First-principles data

Formula; Space group; System; Functional; Remark; Result; measured
IrMnNiTa; Pmmm; fixed VMnIrNi cell; LDA; -; "density of electronic states g(E) within roughly 0.2 eV on either side of the Fermi level 0.859 states/eV per atom; average Fermi velocity 3.206 10⁵ m/s; electron spin polarization in an energy window around E_F 3.11 %; max. atomic spin moment m_s 1.446 Bohr magnetons"; -
Fr2ScInI6; Fm-3m; -; PBEsol; doubtful; m_e* 0.93 m₀; -
La6S12Te; R-3; -; HSE06; doubtful; harmonic mean of the directional hole effective masses 3.205 m₀; -
Gd2O7Si2; C2/m; P = 20 GPa; PBEsol; -; calculated E_g 3.55 eV; -
AgMg2GaSe4; I-42m; -; r²SCAN; -; E_form -1.00 eV atom⁻¹; -
AuCu5Sn2; I4/mmm; -; r²SCAN+SOC; -; density of electronic states g(E) within roughly 0.2 eV on either side of the Fermi level 0.294 states/eV per atom; -
Au2Ga2Se3S; Pm; -; LDA; -; harmonic mean of the directional hole effective masses 0.534 m₀; -
spinel MgO4Ti2; -; +3% biaxial strain in (110), no Poisson relaxation; r²SCAN; -; "density of electronic states g(E) within roughly 0.4 eV on either side of the Fermi level 0.659 states/eV per atom; strain energy per atom 23.85 meV atom⁻¹; ⟨σ_∥⟩ (tension positive) 11.08 GPa"; -
L12 Pd3Sn; Pm-3m; -; HSE06; -; cell volume per atom 16.0 Å^3/atom; volume 15.61 Å³/atom (diffraction)
S3TeZr2; Pmn2_1; -; r²SCAN+rVV10; -; minimum optical phonon frequency ω_min at the Γ point (imaginary modes negative) 16.19 1/cm; -
B3CMo6; Amm2; -1.5% biaxial strain in (001), no Poisson relaxation; r²SCAN; without LO-TO splitting; highest-frequency Γ mode without LO–TO splitting 616 1/cm; -
ZrSiGe2O8; Immm; at 5 GPa; rigid-ion Morse (force field); -; minimum optical phonon frequency ω_min at the Γ point (imaginary modes negative) -202.7 1/cm; -